When triclinic Y2TaNbO8 (yttrium tantalum niobium oxide) [P1] (1/1 superlattice) is calculated with GW (G0W0@PBE), the calculated bandgap energy is 4.3 eV.
We ran GGA-PBEsol on NaCl (sodium chloride) and found that its ΔHf is -1.8 eV per atom. As measured, it has a formation enthalpy of -411.15 kJ/mol (halite, 298 K).
We ran GGA-PBEsol on trigonal InGaSb2 (indium gallium antimonide) [P3m1] (4/4 superlattice) and found that its volumetric mass density is 5.659 g cm⁻³, its average nearest-neighbor distance ⟨dNN⟩ is 2.714 angstrom, its unit-cell parameter a is 4.449 angstrom, its lattice parameter c is 29.32 angstrom, its average distance from Ga to its 4 nearest neighbors is 2.689 angstrom and its average distance from In to its 4 nearest neighbors is 2.779 angstrom.
We ran GGA-PBEsol on TaNbCN [Pm] and found that its density of states within about 0.4 eV of the Fermi energy is 0.507 states/eV per atom.
When triclinic HfGeZr2O8 [P1] (1/1 superlattice) is calculated with GGA-PBEsol (remark: doubtful), the hole effective mass (harmonic mean over directions) is 1.753 mₑ.
When a sheet of GaSe (two layers, turned 180°, Se over a hollow) is calculated with PBE+D3(BJ), the E_vac − E_VBM is 5.4 eV.
We ran PET-OMat-S (machine-learned potential) on a two-dimensional (2D) nanosheet of TaS2 (tantalum sulfide) (remark: doubtful: it includes the strain energy of another functional's geometry) and found that its ΔHf is -1.1 eV per atom.
We ran LDA on orthorhombic MnP (manganese phosphide) [Pnma] and found that its calculated bandgap energy is 0.0 eV. In experiments on MnP (Pnma), the band gap is 0 eV (a metal, no gap).
When hexagonal KGeSb [P63mc] is calculated with GGA-PBEsol, the Voigt–Reuss–Hill shear modulus is 16.93 GPa, the Young's modulus (Voigt–Reuss–Hill average) is 42.11 GPa, the second-order elastic constant C11 is 55.75 GPa, the second-order elastic constant C12 is 16.34 GPa, the second-order elastic constant C13 is 15.50 GPa and the second-order elastic constant C33 is 42.33 GPa.
We ran mBJ on monoclinic ZrSnS2Se2 [C2] (1/1 superlattice) and found that its electron effective mass m* is 0.73 mₑ.
We ran HSE on a two-dimensional (2D) nanosheet of InSe (indium selenide) (double layer, interlayer rotation 180°, Se–Se eclipsed across the interface) and found that its calculated bandgap energy is 2.0 eV.
We ran PET-OMat-S (machine-learned potential) on CoPtCu2 [P4mm] and found that its Voigt–Reuss–Hill shear modulus is 74.07 GPa, its Young's modulus (Voigt–Reuss–Hill average) is 194.1 GPa, its second-order elastic constant C11 is 290.9 GPa, its second-order elastic constant C12 is 98.31 GPa, its second-order elastic constant C13 is 144.6 GPa and its second-order elastic constant C33 is 193.6 GPa.
When monoclinic Hf5Nb intermetallic [Cm] is calculated with PET-OMAD-S (machine-learned potential), the ΔHf is 0.1 eV per atom.
When monoclinic Hf2TiSnC2O2 [Pm] (1/1 superlattice) is calculated with r²SCAN, the calculated bandgap energy is 0.0 eV.
When tetragonal BaAl4 intermetallic [I4/mmm] is calculated with GGA-PBEsol, the unit-cell parameter a is 4.527 angstrom, the lattice parameter c is 11.24 angstrom, the volumetric mass density is 3.534 g cm⁻³, the average nearest-neighbor distance ⟨dNN⟩ is 2.840 angstrom and the average distance from Ba to its 16 nearest neighbors is 3.538 angstrom. Experiment gives BaAl4 (I4/mmm) a = 4.566 Å (BaAl4 type) and a density of 3.54 g/cm³ (X-ray density).
When LiAgGa2O4 [P3m1] (2 + 2 superlattice) is calculated with GGA-PBEsol, the volumetric mass density is 5.510 g cm⁻³, the average nearest-neighbor distance ⟨dNN⟩ is 1.886 angstrom, the unit-cell parameter a is 3.127 angstrom, the lattice parameter c is 22.65 angstrom, the average distance from Ag to its 4 nearest neighbors is 2.287 angstrom and the average distance from Li to its 4 nearest neighbors is 1.938 angstrom.
When rhombohedral CdZnSeTe [R3m] is calculated with mBJ, the calculated bandgap energy is 1.8 eV.
When orthorhombic PdAuSn8 intermetallic [C222] is calculated with GGA-PBEsol, the ΔHf is -0.2 eV per atom.
When a sheet of In2TeSe (two layers, parallel, Se over Te) is calculated with r²SCAN, the calculated minimum direct band gap is 1.226 eV.
We ran MACE-MPA-0 (machine-learned potential) on monoclinic CrMoNi6 intermetallic [P21/m] (2/2 superlattice) (remark: not the ground state) and found that its Voigt–Reuss–Hill shear modulus is 96.76 GPa, its Young's modulus (Voigt–Reuss–Hill average) is 252.3 GPa, its ν_VRH is 0.304, its aggregate compressional wave velocity VP is 6.189 km s⁻¹, its polycrystalline transverse sound velocity is 3.286 km s⁻¹ and its Debye temperature (elastic) is 483.2 K.
We ran PBEsol+D3 on a two-dimensional (2D) nanosheet of SnS2 (tin sulfide) (two stacked monolayers, same orientation, sulfur above deeper-lying sulfur) and found that its E_vac − E_VBM is 6.8 eV.
When a two-dimensional (2D) nanosheet of WS2 (tungsten sulfide) (double layer, interlayer rotation 180°, S–S eclipsed across the interface) is calculated with LAK, the conduction band minimum below the vacuum level is 3.8 eV.
We ran GGA-PBEsol on tetragonal VCoCuAl intermetallic [P4mm] and found that its net spin moment is 0.0 μ_B/atom.
When rhombohedral IrCu3 intermetallic [R-3m] is calculated with GGA-PBE, the ΔHf is 0.1 eV per atom.